Simulation summary

Calculations on Ge$_2$Br (P$\bar{3}$m1) with HSE06 yield a calculated energy band gap of 0.92 eV.
Calculations on K3MoOHS4 (Pmn21) with HSE06 yield a calculated energy band gap of 2.79 eV.
With HSE06, we obtain for Y$_2$O$_2$Te (I4/mmm) a calculated energy band gap of 1.65 eV.
With r²SCAN, we obtain for SrNiPF (P4/nmm) a calculated energy band gap of 0.00 eV.
With r²SCAN, we obtain for InCo$_2$Sc$_2$ (P4/mbm) a calculated energy band gap of 0.00 eV.
Calculations on Ac$_2$CCl$_2$ (R$\bar{3}$m) with r2SCAN+rVV10 yield a calculated energy band gap of 0.57 eV.
With HSE06, we obtain for PdCs$_2$Cl$_2$F$_2$ (Cmmm) a calculated energy band gap of 3.47 eV.
Calculations on MgNaPO$_4$ (Pna2$_1$) with r2SCAN+rVV10 yield a calculated energy band gap of 4.99 eV.
Calculations on NaYO$_4$ (Fddd) with HSE06 yield a calculated energy band gap of 4.30 eV.
Calculations on PtMg$_2$Li (Fm$\bar{3}$m) with PBEsol yield a calculated energy band gap of 0.00 eV.
With r2SCAN+rVV10, we obtain for Cs2LiRhF6 (P-3m1) a calculated energy band gap of 2.88 eV.
With r²SCAN, we obtain for Li2LaSbSe4 (C2) a calculated energy band gap of 1.17 eV.
Calculations on CsRbSn2Br6 (Amm2) with r2SCAN+rVV10 yield a calculated energy band gap of 0.77 eV.
With r²SCAN, we obtain for Al$_2$NiCa (Cmcm) a calculated energy band gap of 0.00 eV.
Calculations on BaSr3Ti4O12 (P4/mmm) with HSE06 yield a calculated energy band gap of 3.29 eV. In the lab, Ba0.25Sr0.75TiO3 (alloy, Pm-3m) shows a band gap of 3.4 eV (film, UV-vis spectrophotometry).
Calculations on ZnSrO$_2$ (P4/mmm) with HSE06 yield a calculated energy band gap of 0.60 eV. When ZnSrO2 (Pnma) is measured, the band gap is 3.95 eV (nanostructure, optical absorption edge).
Calculations on IrAsSe (Pmn2$_1$) with r2SCAN+rVV10 yield a calculated energy band gap of 0.67 eV.
With r²SCAN, we obtain for V$_3$B$_3$C (Cmcm) a calculated energy band gap of 0.00 eV.
With HSE06, we obtain for ScLiTe$_2$ (R$\bar{3}$m) a calculated energy band gap of 1.20 eV.
Calculations on CuInCl2 (I-4m2) with HSE06 yield a calculated energy band gap of 2.66 eV.
Calculations on AlCaSiH (P3m1) with DD-r2SCANH yield a calculated energy band gap of 0.96 eV.
With HSE06, we obtain for orthorhombic HCl a calculated energy band gap of 7.28 eV.
With TASK, we obtain for Ag$_3$InC$_6$N$_6$ (P$\bar{3}$1m) a calculated energy band gap of 3.33 eV.
Calculations on Y2RuI2 (P21/m) (no spin) with r2SCAN+rVV10 yield a calculated energy band gap of 0.00 eV.